Simulation summary

1. NbSF2 (P4/mmm): DFT-PBEsol elastic Debye temperature θD 449.7 K
2. InGaAl4N6 (Cm): PET-MAD-S 1.6 (machine-learned potential) elastic Debye temperature θD 717.2 K
3. Mg4TeSeS2 (Cm): revPBE elastic Debye temperature θD 260.8 K
4. In2Ga3AlP6 (Cm): GFN1-xTB (tight binding) elastic Debye temperature θD 350.1 K
5. In2Ga3AlN6 (Cm): PET-OMat-S (machine-learned potential) elastic Debye temperature θD 541.4 K
6. delta-WN (P-6m2): DFT-r2SCAN elastic Debye temperature θD 523.2 K
7. Ga7As3Sb4 (Cm): PET-OMAD-S (machine-learned potential) elastic Debye temperature θD 265.5 K
8. SrTaNO2 (Pmc21): PET-MAD-S 1.6 (machine-learned potential) elastic Debye temperature θD 461.0 K
9. SrSeO3 (P21/m): r2SCAN+rVV10 elastic Debye temperature θD 355.9 K
10. wurtzite InP: DFT-PBE elastic Debye temperature θD 289.7 K; vs experiment: InP (zincblende, F-43m): Debye temperature = 321 K (300 K)
11. ordered Si0.5Ge0.5 (P-3m1): DFT-PBEsol elastic Debye temperature θD 448.2 K
12. SrSi2 (P4132): PET-OMat-S (machine-learned potential) elastic Debye temperature θD 344.4 K; vs experiment: Debye temperature = 380 K (polycrystal, from elastic constants, quoted from Hashimoto et al.)
13. In2GaAlS6 (P-6m2): DFT-r2SCAN elastic Debye temperature θD 347.9 K
14. ZrPN3 (Amm2): DFT-r2SCAN elastic Debye temperature θD 562.0 K
15. Mg2Cd3S4Te (I-4m2): DFT-PBEsol elastic Debye temperature θD 225.2 K
16. Zn3SeTe2 (P3m1): PBEsol+D3 elastic Debye temperature θD 218.9 K
17. Mg3ZnO4 (R-3m): rigid-ion Morse (force field) elastic Debye temperature θD 754.4 K
18. Zr3Ge3N8 (Imm2): DFT-PBEsol elastic Debye temperature θD 489.3 K
19. Zr3GeO8 (P-43m): DFT-PBEsol elastic Debye temperature θD 602.5 K
20. CSi5 (P3m1): DFT-PBEsol elastic Debye temperature θD 607.9 K
21. CaBe2N2 (P-3m1): DFT-PBEsol elastic Debye temperature θD 1067 K
22. MgCd2SeTe2 (P3m1): DFT-PBEsol elastic Debye temperature θD 175.6 K
23. bcc Fe (Im-3m): DFT-r2SCAN elastic Debye temperature θD 435.5 K; vs experiment: Debye temperature = 467 K (α, bulk)
24. B2 MgAg (Pm-3m): DFT-PBE elastic Debye temperature θD 276.9 K